Calculated properties

PBEsol+DMFT at 600 K with no U on the anions run on BaCo2(PO4)2 (P-3) finished: E(α = 5 μm⁻¹) in DMFT (insulator) = 5.2 eV, absorption coefficient at a wavelength of 633 nm from dynamical mean-field theory = 0.0 per μm, DMFT reflectance at 633 nm = 6 %, paramagnetic-phase gap from DMFT optics = 3.9 eV, DMFT-calculated solar absorptivity of the insulator at a film thickness of 200 nm = 0.00 %
PBEsol+DMFT at 600 K with no U on the anions run on rhombohedral CoSn(BO3)2 (No. 148) finished: E(α = 5 μm⁻¹) in DMFT (insulator) = 4.0 eV, absorption coefficient at a wavelength of 633 nm from dynamical mean-field theory = 0.0 per μm, DMFT reflectance at 633 nm = 11 %, paramagnetic-phase gap from DMFT optics = 2.8 eV, DMFT-calculated solar absorptivity of the insulator at a film thickness of 200 nm = 1 %
r²SCAN+DMFT at 600 K with no U on the anions run on orthorhombic SrV2O5 (No. 59) finished: E(α = 5 μm⁻¹) in DMFT (insulator) = 1.3 eV, α_sol (200 nm film, DMFT) = 50.8 %, absorption coefficient at a wavelength of 633 nm from dynamical mean-field theory = 6.4 per μm, DMFT reflectance at 633 nm = 14 %
PBEsol+DMFT at 600 K with no U on the anions run on monoclinic Mg3FeO4 (No. 12) finished: E(α = 5 μm⁻¹) in DMFT (insulator) = 4.6 eV, absorption coefficient at a wavelength of 633 nm from dynamical mean-field theory = 0.0 per μm, DMFT reflectance at 633 nm = 10 %, paramagnetic-phase gap from DMFT optics = 1.9 eV, DMFT-calculated solar absorptivity of the insulator at a film thickness of 200 nm = 1 %
r²SCAN+DMFT at 600 K with no U on the anions run on CrSnAsO6 (P42nm) finished: E(α = 5 μm⁻¹) in DMFT (insulator) = 2.9 eV, DMFT-calculated solar absorptivity of the insulator at a film thickness of 200 nm = 16 %, absorption coefficient at a wavelength of 633 nm from dynamical mean-field theory = 0.5 per μm, DMFT reflectance at 633 nm = 16 %, paramagnetic-phase gap from DMFT optics = 1.2 eV
r²SCAN+DMFT at 600 K with no U on the anions run on trigonal Ni3O(OH)4 (No. 164) finished: E(α = 5 μm⁻¹) in DMFT (insulator) = 4.6 eV, α_sol (200 nm film, DMFT) = 0.3 %, absorption coefficient at a wavelength of 633 nm from dynamical mean-field theory = 0.0 per μm, DMFT reflectance at 633 nm = 8 %, paramagnetic-phase gap from DMFT optics = 2.9 eV
r²SCAN+DMFT at 600 K with no U on the anions run on orthorhombic YTi2O5 (No. 31) finished: E(α = 5 μm⁻¹) in DMFT (insulator) = 5.2 eV, α_sol (200 nm film, DMFT) = 31.9 %, absorption coefficient at a wavelength of 633 nm from dynamical mean-field theory = 3.7 per μm, DMFT reflectance at 633 nm = 12 %, paramagnetic-phase gap from DMFT optics = 1.2 eV
r²SCAN+DMFT at 600 K with no U on the anions run on LaCrTeO6 (P-31c) finished: E(α = 5 μm⁻¹) in DMFT (insulator) = 3.6 eV, DMFT-calculated solar absorptivity of the insulator at a film thickness of 200 nm = 11 %, absorption coefficient at a wavelength of 633 nm from dynamical mean-field theory = 0.0 per μm, DMFT reflectance at 633 nm = 13 %, paramagnetic-phase gap from DMFT optics = 2.2 eV
PBEsol+DMFT at 600 K with no U on the anions run on Fe2GeO4 (Fd-3m) finished: E(α = 5 μm⁻¹) in DMFT (insulator) = 3.0 eV, absorption coefficient at a wavelength of 633 nm from dynamical mean-field theory = 0.8 per μm, DMFT reflectance at 633 nm = 14 %, paramagnetic-phase gap from DMFT optics = 0.7 eV, DMFT-calculated solar absorptivity of the insulator at a film thickness of 200 nm = 20 %; vs measured: optical gap = 2.3 eV (spinel, single crystal, approximate, optical absorption edge)
r²SCAN+DMFT at 600 K with no U on the anions run on spinel cobalt(II) chromite (No. 227) finished: E(α = 5 μm⁻¹) in DMFT (insulator) = 2.4 eV, α_sol (200 nm film, DMFT) = 21.1 %, absorption coefficient at a wavelength of 633 nm from dynamical mean-field theory = 0.0 per μm, DMFT reflectance at 633 nm = 18 %, paramagnetic-phase gap from DMFT optics = 2.2 eV; vs measured: band gap = 2.5 eV (single crystal, 10 K, optical conductivity onset from reflectivity)
PBEsol+DMFT at 600 K with no U on the anions run on rhombohedral Fe5Nb(PO4)6 (No. 146) (remark: with a gap that is probably too wide) finished: E(α = 5 μm⁻¹) in DMFT (insulator) = 3.3 eV, absorption coefficient at a wavelength of 633 nm from dynamical mean-field theory = 0.6 per μm, DMFT reflectance at 633 nm = 10 %, DMFT-calculated solar absorptivity of the insulator at a film thickness of 200 nm = 14 %
PBEsol+DMFT at 600 K with no U on the anions run on Tl2Mn2(SO4)3 (P213) finished: E(α = 5 μm⁻¹) in DMFT (insulator) = 4.9 eV, absorption coefficient at a wavelength of 633 nm from dynamical mean-field theory = 0.0 per μm, DMFT reflectance at 633 nm = 9 %, paramagnetic-phase gap from DMFT optics = 4.3 eV, DMFT-calculated solar absorptivity of the insulator at a film thickness of 200 nm = 0.00 %
r²SCAN+DMFT at 600 K with no U on the anions run on ZnVO(SeO3)2 (P21/c) finished: E(α = 5 μm⁻¹) in DMFT (insulator) = 4.0 eV, DMFT-calculated solar absorptivity of the insulator at a film thickness of 200 nm = 11 %, absorption coefficient at a wavelength of 633 nm from dynamical mean-field theory = 0.6 per μm, DMFT reflectance at 633 nm = 12 %
PBEsol+DMFT at 600 K with no U on the anions run on monoclinic Ba2YFeO5 (No. 14) finished: E(α = 5 μm⁻¹) in DMFT (insulator) = 3.9 eV, absorption coefficient at a wavelength of 633 nm from dynamical mean-field theory = 0.0 per μm, DMFT reflectance at 633 nm = 13 %, paramagnetic-phase gap from DMFT optics = 2.6 eV, DMFT-calculated solar absorptivity of the insulator at a film thickness of 200 nm = 3 %
r²SCAN+DMFT at 600 K with no U on the anions run on rhombohedral CaMnSe2 (No. 166) finished: E(α = 5 μm⁻¹) in DMFT (insulator) = 3.2 eV, α_sol (200 nm film, DMFT) = 5.5 %, absorption coefficient at a wavelength of 633 nm from dynamical mean-field theory = 0.0 per μm, DMFT reflectance at 633 nm = 19 %, paramagnetic-phase gap from DMFT optics = 2.5 eV
r²SCAN+DMFT at 600 K with no U on the anions run on pseudobrookite cobalt dititanate finished: E(α = 5 μm⁻¹) in DMFT (insulator) = 2.9 eV, α_sol (200 nm film, DMFT) = 12.1 %, absorption coefficient at a wavelength of 633 nm from dynamical mean-field theory = 0.0 per μm, DMFT reflectance at 633 nm = 17 %, paramagnetic-phase gap from DMFT optics = 2.3 eV